According to PET-OMat-S (machine-learned potential), Pb3GeSn2 in P3m1 has an elastic constant C44 of 10.78 GPa and a highest zone-centre vibration of the computed cell of 183.5 cm⁻¹.

At the DFT-PBEsol level, Cs2ZnS2O6 in R-3m shows a formation energy of -1.6 eV/atom.

According to DFT-r2SCAN, boron on the carbon site in calcite-type iron carbonate (12.5% B substitution) has a lattice constant a of 4.684 Å, a lattice constant c of 15.10 Å, a mean distance from the doped site to its 3 nearest neighbours of 1.378 Å and a change in volume per atom of -0.221 %.

According to DFT-HSE06, the silver bismuth sulfide(11-20) surface in R-3m (6.2 Å thick film) has an ionization energy of 5.5 eV.

At the DFT-r2SCAN level, Sc3AlInN5 in Cm shows a hole mass (harmonic mean over directions) of 0.640 m_e.

According to DFT-PBEsol, Cl substituting for O (next to 2 Ta) in K2TaNbO6 in P4/mmm (16.7% Cl) (remark: doubtful) has a calculated widest gap near the Fermi level of 0.867 eV. In the lab, undoped KTa0.5Nb0.5O3 (alloy) shows a band gap of 3.6 eV.

According to DFT-r2SCAN, ZrGeHf4O12 in I222 (remark: doubtful) has a hole mass (harmonic mean over directions) of 2.764 m_e.

According to DFT-PBEsol, the O'3-sodium nickel oxide(100) surface (10.0 Å thick film) has a work function of 5.2 eV.

According to PET-OMat-S+D3(BJ) (machine-learned potential), Zn substituting for Ga (site 1 of 4) in Ga4Te2SeS in P3m1 (1 in 16) has a substitution energy of 0.2 eV.

At the PBE+D3(BJ) level, Bi2Sb2S3Te3 in Cm shows a formation energy of -0.2 eV/atom.

At the revPBE level, the hexagonal yttria(11-20) surface in P-3m1 (11.0 Å thick film) (remark: doubtful: it includes the strain energy of another functional's geometry) shows a surface energy of 1.2 J/m2. Experiment gives Y2O3 (cubic, Ia-3) a mean surface energy of 1.66 J/m² (surface enthalpy).

At the DFT-PBEsol level, Si7Ge in Cm shows an energy of mixing from Si and Ge in the P63/mmc structure of 4.264 meV/atom.

At the DFT-PBE level, InAlO3 in C2/m shows a shear modulus (Hill average) of 64.80 GPa, a Young's modulus (Hill average) of 168.7 GPa, a Poisson's ratio (Hill average) of 0.301, a longitudinal speed of sound in a polycrystal of 6.642 km/s, a transverse speed of sound in a polycrystal of 3.542 km/s and an elastic Debye temperature of 511.7 K.

At the PBE+D3 level, the (0001) surface of Cu3Sn in P63/mmc (4.3 Å film) (remark: doubtful: it includes the strain energy of another functional's geometry) shows a surface energy of 1.4 J/m2.

According to HSE06@PBE, a neutral Br vacancy in vacancy-ordered double perovskite Rb2TeBr6 in Fm-3m (36-atom cell) has a calculated widest gap near the Fermi level of 1.278 eV, a calculated gap between filled and empty levels of 1.278 eV, a net spin moment of the cell of 0.999 μB and a largest spin moment on one atom of 0.271 μB. Measurements on undoped Rb2TeBr6 (Fm-3m) find an optical gap of 2.07 eV (powder, UV-visible absorption edge).

At the DFT-PBEsol level, germanium on the phosphorus site in SD-Li2PNO2 (1-in-6 replacement) shows a substitution energy of 4.6 eV.

At the DFT-r2SCAN level, a neutral interstitial hydrogen atom in Sn6Ge5Si in P1 (supercell of 24 atoms) (remark: doubtful) shows a density of states within about 0.4 eV of the Fermi level of 0.139 states/eV per atom.

At the DFT-PBEsol level, ZnGeN2 in R3m shows a lattice constant a of 3.183 Å and a lattice constant c of 15.76 Å.

At the DFT-PBEsol level, neutral antisite yttrium on the scandium sublattice (site 2 of 3) in YSc5N6 in P2/m (24-atom supercell, referenced to the pure elements) shows a formation energy of 0.9 eV.

At the rev-vdW-DF2 level, a sheet of Zr2SSe3 in Cm (1 layer) shows an electron affinity of 5.4 eV.

According to DFT (LDA), a sheet of Hf3Se5Te in R3 (2 layers) has a calculated smallest direct gap of 1.062 eV.

At the MS2 level, 3C-silicon carbide in F-43m shows a volume of 10 Å³/atom. As measured, it has a volume of 10.35 Å³/atom (diffraction).

According to DFT-PBE, the wurtzite gallium nitride(10-10) surface (8.4 Å thick film) has a surface energy of 1.5 J/m2.

At the DFT (LDA) level, neutral antisite tantalum on the hafnium sublattice in HfTaNbC3 in P3m1 (24-atom supercell, referenced to the pure elements) (remark: doubtful: it includes the strain energy of another functional's geometry) shows a formation energy of 1.0 eV.